{"compound": "Ta2Hf2CN3", "space_group": "P-6m2", "method": "PET-OMAD-S (machine-learned potential)", "lowest optical phonon frequency at Γ (imaginary shown as negative) [cm-1]": 82.87}
{"compound": "cubic potassium hexabromostannate", "space_group": "Fm-3m", "system": "+0.8% isotropic strain within the (001) plane", "method": "PBEsol", "calculated bandgap energy [eV]": 1.04}
{"compound": "ReMoN2O2", "space_group": "Pc", "method": "CHGNet 0.3.0 (machine-learned potential)", "volume per atom [Å3/atom]": 10.7}
{"compound": "Nb3TaO8", "space_group": "C222", "method": "r2SCAN", "longest Nb–neighbour distance in the first coordination sphere [Å]": 2.229}
{"compound": "tetragonal ordered Ga0.5Al0.5P0.25Sb0.75", "space_group": "P-4m2", "method": "MACE-MPA-0 (machine-learned potential)", "elastic stiffness coefficient c44 [GPa]": 39.02, "Hill-averaged Poisson ratio": 0.291, "Vickers hardness HV from an empirical formula [GPa]": 4.275, "vL (polycrystal) [km/s]": 4.635, "S-wave velocity of the polycrystalline material [km/s]": 2.518, "Debye temperature ΘD from the average sound velocity [K]": 277.4}
{"compound": "tetragonal ordered Mg0.5Cd0.5O", "space_group": "P4/mmm", "method": "LDA", "calculated smallest direct gap [eV]": 2.264}
{"compound": "Rb2SiF6", "space_group": "Fm-3m", "system": "-0.5% uniaxial strain along [111]", "method": "PBEsol", "lowest optical phonon frequency at Γ (imaginary shown as negative) [cm-1]": 67.77, "mean high-frequency relative permittivity": 1.951, "n∞ (orientational average)": 1.397, "linear birefringence (e-ray index minus o-ray index)": 0.000, "measured": "unstrained Rb2SiF6 (Fm-3m): refractive index = 1.3534 (at 589 nm)"}
{"compound": "BaPbTi2O6", "space_group": "Pmm2", "system": "+2% uniaxial strain along [001], other dimensions held", "method": "PBEsol", "energy difference ΔE with respect to the unstrained lattice [meV/atom]": 1.041, "axial stress under uniaxial loading (tensile positive) [GPa]": 1.398}
{"compound": "trigonal Sn2ReMoS8", "space_group": "P3m1", "method": "PBE+D3(BJ)", "volume per atom [Å3/atom]": 19.6}
{"compound": "trigonal Ga3PAs2", "space_group": "P3m1", "method": "PBE", "a [Å]": 4.008, "lattice parameter c [Å]": 9.821, "ρ [g/cm3]": 4.741, "mean nearest-neighbour distance [Å]": 2.435}
{"compound": "monoclinic Ni3RuGe2Si2", "space_group": "Pm", "method": "PBE", "formation energy [eV/atom]": -0.39}
{"compound": "tetragonal MnCuMg6O8", "space_group": "P4/mmm", "method": "PBE+U", "formation energy [eV/atom]": -2.65}
{"compound": "monoclinic VPtGeSi", "space_group": "Pm", "system": "+1.5% isotropic strain within the (001) plane", "method": "PET-OMat-S (machine-learned potential)", "energy difference ΔE with respect to the unstrained lattice [meV/atom]": 3.983, "mean in-plane stress σ∥ (positive = tensile) [GPa]": 2.667}
{"compound": "rhombohedral CaB2MnO6", "space_group": "R-3", "method": "PBE+U", "maximum spin magnetic moment on a single atom [Bohr magnetons]": 3.180}
{"compound": "TiC", "space_group": "Fm-3m", "system": "on the lattice of VC", "method": "r2SCAN", "remark": "without LO-TO splitting", "highest-frequency Γ mode without LO–TO splitting [cm-1]": 640}
{"compound": "MgLa2ZrO6", "space_group": "P21/c", "method": "MACE-MPA-0 (machine-learned potential)", "volume per atom [Å3/atom]": 13.6}
{"compound": "LiInBiCl", "space_group": "P-6m2", "method": "r2SCAN", "calculated bandgap energy [eV]": 0.00}
{"compound": "tetragonal ZnCoPb2S4", "space_group": "P4/mmm", "system": "under 2 GPa", "method": "PBEsol", "density of states within about 0.2 eV of the Fermi energy [states/eV per atom]": 0.567, "spin polarization near EF [%]": -71.97, "maximum spin magnetic moment on a single atom [Bohr magnetons]": 1.295}
{"compound": "orthorhombic In8AuPd", "space_group": "C222", "method": "PET-OMat-S (machine-learned potential)", "volume per atom [Å3/atom]": 25.5}
{"compound": "hexagonal titanium(II) sulfide", "space_group": "P63mc", "method": "r2SCAN", "mean Fermi velocity ⟨vF⟩ [10⁵ m/s]": 1.849}
{"compound": "orthorhombic PtCoRuSi6", "space_group": "Imm2", "system": "+1% isotropic strain within the (100) plane", "method": "PBE", "longest Ru–neighbour distance in the first coordination sphere [Å]": 2.474, "relative change in the (100) interplanar spacing [%]": -1.344}
{"compound": "trigonal VWS2Se2", "space_group": "P3m1", "system": "-1.2% isotropic strain within the (0001) plane", "method": "rev-vdW-DF2", "relative change in the (0001) interplanar spacing [%]": 0.541}
{"compound": "Sn2GePb5", "space_group": "Pmm2", "method": "PET-OMAD-S (machine-learned potential)", "remark": "without LO-TO splitting", "highest-frequency Γ mode without LO–TO splitting [cm-1]": 187}
{"compound": "rhombohedral CdCsP3O6", "space_group": "R3", "method": "PBEsol", "Debye temperature ΘD from the average sound velocity [K]": 294.6}
{"compound": "w-aluminum nitride", "system": "+1.5% (0001) biaxial strain, out-of-plane dimension fixed", "method": "r2SCAN", "mean nearest-neighbour distance [Å]": 1.910, "min. N–1NN distance [Å]": 1.910, "longest N–neighbour distance in the first coordination sphere [Å]": 1.911}
{"compound": "rhombohedral lead hafnate", "space_group": "R3m", "method": "PBE", "volume per atom [Å3/atom]": 14.6, "measured": "PbHfO3 (Pbam): volume = 14.12 Å³/atom (diffraction)"}
{"compound": "PtSnZr2Se8", "system": "two-dimensional (2D) nanosheet, +0.8% uniaxial strain along the shortest lattice vector", "method": "LDA", "energy difference ΔE with respect to the unstrained lattice [meV/atom]": 0.244, "uniaxial membrane stress (negative in compression) [N/m]": 0.343}
{"compound": "alpha-quartz silicon dioxide", "system": "+2% isotropic strain within the (0001) plane", "method": "non-SCC DFTB (tight binding)", "remark": "without LO-TO splitting", "highest-frequency Γ mode without LO–TO splitting [cm-1]": 1188, "measured": "unstrained SiO2 (P3221): highest zone-centre phonon = 1157 cm⁻¹ (1.5 K, infrared reflectivity fit)"}
{"compound": "rhombohedral AgLi3Nd2", "space_group": "R-3m", "system": "+1% [0001] uniaxial strain", "method": "PBEsol", "volume per atom [Å3/atom]": 22.2}
{"compound": "AlPtCu2", "space_group": "P2/m", "method": "PBE", "ρ [g/cm3]": 10.69, "mean nearest-neighbour distance [Å]": 2.607, "a [Å]": 4.389, "cell length b [Å]": 2.814, "lattice parameter c [Å]": 4.592, "interaxial angle β in the conventional cell [degrees]": 107.0}
{"compound": "Cu4MgPb", "space_group": "P-6m2", "system": "at 10 GPa", "method": "MACE-MPA-0 (machine-learned potential)", "volume per atom [Å3/atom]": 14.3}
{"compound": "cubic ordered AlSb0.25As0.75", "space_group": "P-43m", "system": "+1.5% [001] uniaxial strain", "method": "PBEsol+D3(BJ)", "hole effective mass mh* harmonically averaged over directions [m0]": 0.205, "energy difference ΔE with respect to the unstrained lattice [meV/atom]": 1.096, "axial stress under uniaxial loading (tensile positive) [GPa]": 1.019}